- PdTe$_2$ (space group Pa$\bar{3}$), phosphorus on the tellurium site (PTe), 1 in every 16 substituted: rev-vdW-DF2 lattice parameter a 6.595 angstrom, average distance from the dopant site to its 4 nearest neighbors 2.552 angstrom, relative variation of the volume per atom -1.990 %
- Bi$_2$Te$_2$S (space group R3m), two-dimensional (2D) nanosheet, 1L nanosheet: HSE06@PBE computed band-gap energy 1.76 eV [measured: bulk Bi2Te2S (R-3m): band gap 0.22 eV (polycrystal, from the Seebeck coefficient against temperature)]